DFT results

| compound | symmetry | system | observed | theory | result |
|---|---|---|---|---|---|
| gamma′-trinickel aluminide | - | - | ordered moment 0.075 μB (cubic Cu3Au type (L1_2), for Ni, magnetisation) | r2SCAN meta-GGA | density of states within about 0.2 eV of the Fermi energy 0.555 states/eV per atom; mean magnitude of the group velocity on the Fermi surface 3.164 10⁵ m/s; spin polarization near the Fermi level -62.70 %; maximum atom-resolved spin moment 0.343 Bohr magnetons |
| tantalum tetratelluride (TaTe₄) | No. 124 | -0.8% uniaxial strain along [001] | - | DFT (PBEsol) | strain energy 0.580 meV/atom; uniaxial tensile stress (negative in compression) -0.789 GPa |